DFT results

| Crystal | Space group | System | Method | Remark | ε(0) | experimental value |
|---|---|---|---|---|---|---|
| RbCsTeF₆ | P3 | -0.5% biaxial strain in the (0001) plane | r2SCAN | - | 8 | - |
| Na₂KCsTe₂ | P4mm | - | PBEsol | - | 10 | - |
| Sr2ScSbO6 | I4/m | -0.8% biaxial strain in the (110) plane | PBEsol | - | 22 | unstrained Sr2ScSbO6 (tetragonal): static permittivity = 12.5 (at 1 MHz) |
| cubic BaZrO3 | Pm-3m | +2% uniaxial strain along [001] | r2SCAN | - | 79 | unstrained BaZrO3 (Pm-3m): static permittivity = 43 (ceramic, at 1 MHz) |
| ThCa₂Te₄ | Cmmm | - | r2SCAN | - | 12 | - |
| tetragonal yttrium oxyfluoride | - | +4.5% shear strain between [110] and [001] | PBEsol | - | 15 | - |
| wurtzite magnesium selenide | P6₃mc | +0.75% biaxial strain in the (11-20) plane | r2SCAN | - | 7 | - |
| BaBi2ZrO6 | R-3 | - | PBEsol | - | 49 | - |
| fergusonite LaNbO4 | C2/c | -1% biaxial strain in the (010) plane | r2SCAN | - | 25 | unstrained LaNbO4 (C2/c): static permittivity = 19.3 (ceramic, microwave frequency) |
| strontium fluorosilicate (SrSiF₆) | Fm3̄m | - | r2SCAN | - | 4 | - |
| scheelite-type barium tungstate | - | -3% biaxial strain in the (001) plane, other dimensions held | PBEsol | - | 10 | unstrained BaWO4 (I41/a): static permittivity = 8.4 (powder, microwave permittivity measurement) |
| Zn₃SSeTe | Cm | - | PBEsol | doubtful | 11 | - |